Simulation summary

GGA-PBE run on lead oxide (PbO), sheet, uniaxial strain εxx = +1%, x ∥ shortest lattice vector finished: electron affinity = 2.0 eV
MACE-MPA-0 (machine-learned potential) run on pyrophanite (TiMnO3) [R-3] (remark: not the ground state) finished: volume = 11 Å³/atom; vs lab value: volume 10.89 Å³/atom (diffraction)
PBE+D3(BJ) run on NbPtTe4 [P2/m] finished: density = 8.576 g/cm³, mean distance to the nearest neighbour = 2.734 Å, lattice constant a = 5.772 Å, lattice constant b = 3.823 Å, lattice constant c = 7.008 Å, β of the conventional cell = 91.35 °
r²SCAN run on cobalt nickel silicide (Co2Ni3Si10) [Immm] finished: lattice constant a = 3.770 Å, lattice constant b = 5.339 Å, lattice constant c = 18.87 Å, density = 5.027 g/cm³, mean distance to the nearest neighbour = 2.297 Å, shortest distance from Co to its first shell of neighbours = 2.283 Å
rSCAN run on PbTiO3 [Amm2] finished: computed band gap = 2.2 eV
PET-OMat-S (machine-learned potential) run on In2AlSbAs2 [I-4m2], -1% biaxial strain in the (001) plane (remark: without LO-TO splitting) finished: top optical phonon = 324 cm-1
GGA-PBEsol run on NbZr2O6 [Immm], at 4 GPa finished: density of states within about 0.2 eV of the Fermi level = 0.609 states/eV per atom
GGA-PBEsol run on vanadium hafnium silicide (V2HfSi) [Fm-3m], +1% uniaxial strain parallel to [001] (remark: doubtful) finished: volume = 14 Å³/atom
rev-vdW-DF2 run on Sn3GeO4 [C2/m] finished: volume = 17 Å³/atom
MACE-MPA-0 (machine-learned potential) run on PbGeO2S2 [Cmmm] finished: volume = 18 Å³/atom
GGA-PBE run on tungsten chromium oxide (WCrO4) [Immm], shear strain of +1.5% between the [001] and [010] directions finished: density of states within about 0.4 eV of the Fermi level = 0.193 states/eV per atom, largest spin moment on one atom = 2.672 μB, energy relative to the unstrained cell = 20.11 meV/atom, shear stress = 1.540 GPa
GGA-PBE run on RbLaS2 [R-3m], +0.8% uniaxial strain along [0001] finished: mean electron mass = 0.66 m_e
GGA-PBEsol run on rock-salt HfN [Fm-3m], -0.5% biaxial strain in the (001) plane finished: density = 14.24 g/cm³, mean distance to the nearest neighbour = 2.234 Å, shortest distance from N to its first shell of neighbours = 2.234 Å, longest distance from N to its first shell of neighbours = 2.249 Å, strain normal to the (001) plane = 0.168 %; vs lab value: unstrained HfN (Fm-3m): density 14 g/cm³ (theoretical density)
GGA-PBE run on indium gallium phosphide (In3GaP4) [P-43m] finished: lowest optical phonon at the zone centre (negative if imaginary) = 65.97 cm⁻¹
RPBE run on rhenium telluride (ReTe2), sheet finished: lowest optical phonon at the zone centre (negative if imaginary) = 117.9 cm⁻¹
revTPSS run on indium gallium antimonide (InGa2Sb3) [R3] finished: computed band gap = 0.0 eV
GGA-PBE run on AgAlSSe [R3m], +1.5% biaxial strain in the (0001) plane finished: lattice constant a = 4.147 Å, lattice constant c = 19.78 Å, density = 4.157 g/cm³, mean distance to the nearest neighbour = 2.349 Å, shortest distance from S to its first shell of neighbours = 2.169 Å, longest distance from S to its first shell of neighbours = 2.169 Å
GGA-PBE run on GaBBi2 [P3m1], biaxially strained by -0.8% in the (0001) plane (remark: doubtful) finished: energy relative to the unstrained cell = 1.068 meV/atom
r²SCAN run on In3NSb2 [P3m1] (remark: doubtful: it includes the strain energy of another functional's geometry) finished: energy of formation = 0.1 eV/atom
MACE-MPA-0 (machine-learned potential) run on copper zinc gallium selenide (CuZn2GaSe4) [R3m], biaxially strained by -1% in the (0001) plane finished: energy relative to the unstrained cell = 1.543 meV/atom, mean in-plane stress, positive in tension = -1.059 GPa
HSE run on GeSe, sheet, -1.5% biaxial strain in its plane finished: computed smallest direct gap = 1.476 eV
vdW-DF-cx run on rubidium chromium thallium fluoride (Rb2CrTlF6) [Fm-3m] finished: largest spin moment on one atom = 2.730 μB
GGA-PBE run on HfTi3Si4 [Pm], -4.5% biaxial strain in the (001) plane finished: density of states within about 0.2 eV of the Fermi level = 0.335 states/eV per atom, energy relative to the unstrained cell = 57.43 meV/atom, mean in-plane stress, positive in tension = -13.38 GPa
rev-vdW-DF2 run on molybdenum rhenium sulfide (Mo3ReS8) [P-6m2], -3.6% (0001) biaxial strain, out-of-plane dimension fixed finished: density of states within about 0.4 eV of the Fermi level = 0.216 states/eV per atom
WC run on strontium titanium niobium oxide (Sr2TiNbO6) [P4/mmm], biaxially strained by +0.8% in the (110) plane finished: volume = 13 Å³/atom
PET-MAD-S 1.6 (machine-learned potential) run on HfZrN2F2 [P-4m2] finished: elastic constant C44 = 36.80 GPa
GGA-PBE run on intermetallic RuCo5Ni [Cm] finished: density of states within about 0.2 eV of the Fermi level = 1.419 states/eV per atom, spin polarisation near the Fermi level = -41.47 %, largest spin moment on one atom = 1.800 μB
DFT-LDA run on Hf2TeSeS2, sheet (remark: doubtful) finished: electron affinity = 5.2 eV
GGA-PBE run on 1T-NiTe2 finished: density of states within about 0.2 eV of the Fermi level = 0.559 states/eV per atom, mean Fermi velocity = 5.682 10⁵ m/s
GGA-PBEsol run on Mn6SnGeC2 [P4/mmm], biaxially strained by -1.5% in the (001) plane finished: density of states within about 0.2 eV of the Fermi level = 0.699 states/eV per atom, spin polarisation near the Fermi level = -38.87 %, largest spin moment on one atom = 1.044 μB, energy relative to the unstrained cell = 8.872 meV/atom, mean in-plane stress, positive in tension = -9.013 GPa
PET-OMAD-S (machine-learned potential) run on GaIn3N4 [P3m1] finished: volume = 15 Å³/atom
rev-vdW-DF2 run on MnP-type FeP [Pnma] (remark: not the ground state) finished: density of states within about 0.2 eV of the Fermi level = 0.460 states/eV per atom, spin polarisation near the Fermi level = -40.32 %, largest spin moment on one atom = 0.376 μB; vs lab value: ordered moment 0.37 μB (MnP-type orthorhombic, helimagnetic, for Fe, neutron diffraction)